Calculated properties

A15 V3Si (Pm-3n) by PET-OMat-S (machine-learned potential) → lowest optical phonon at the zone centre (negative if imaginary) 161.3 cm⁻¹
Cs2Al2As2S (C2/m), at 4 GPa by PET-OMat-S (machine-learned potential) → lowest optical phonon at the zone centre (negative if imaginary) 51.94 cm⁻¹
chalcopyrite cadmium silicon diphosphide, +1.2% uniaxial strain along [110] by DFT-r2SCAN → lowest optical phonon at the zone centre (negative if imaginary) 69.33 cm⁻¹, mean electronic relative permittivity 9.621, long-wavelength refractive index (mean over directions) 3.102; vs observed: unstrained CdSiP2 (I-42d): refractive index = 3.11 (at 1064 nm, along c, quoted index for the pump beam)
Be2CdZn2Te5 (I-4m2) by DFT-PBEsol → lowest optical phonon at the zone centre (negative if imaginary) 32.96 cm⁻¹, mean electronic relative permittivity 8.451, long-wavelength refractive index (mean over directions) 2.907
BaSnZnSb2 (Cmc21), at 2 GPa by DFT-r2SCAN → lowest optical phonon at the zone centre (negative if imaginary) 46.62 cm⁻¹
Au4Se4IBr3 (P1) by PET-MAD-S 1.6 (machine-learned potential) → lowest optical phonon at the zone centre (negative if imaginary) 14.24 cm⁻¹
SiH3Cl (silyl chloride) (Cmc21), at 4 GPa by rVV10 → lowest optical phonon at the zone centre (negative if imaginary) 72.29 cm⁻¹
TaW2Mo (Pm) by EAM (force field) → lowest optical phonon at the zone centre (negative if imaginary) 106.2 cm⁻¹
Sc2ZrTiAu8 (I4/mmm) by PET-OMat-S (machine-learned potential) → lowest optical phonon at the zone centre (negative if imaginary) 45.47 cm⁻¹
CdZnS2 (Pmn21) by Stillinger-Weber (force field) → lowest optical phonon at the zone centre (negative if imaginary) 92.25 cm⁻¹
Heusler ScCu2In, -1% biaxial strain in the (001) plane by CHGNet 0.3.0 (machine-learned potential) → lowest optical phonon at the zone centre (negative if imaginary) 39.60 cm⁻¹
CuPt-ordered In2SbAs by PET-OMat-S (machine-learned potential) (remark: metallic, and in good metals electrons carry most of the heat; the lattice part leaves out scattering by electrons, so may be too high) → lowest optical phonon at the zone centre (negative if imaginary) 33.38 cm⁻¹, mean lattice thermal conductivity at 300 K 8.857 W/(m K), lattice thermal conductivity across the c axis at 300 K 8.960 W/(m K), lattice thermal conductivity along the c axis at 300 K 8.650 W/(m K), mean lattice thermal conductivity at 300 K with a single isotope of each element 8.884 W/(m K)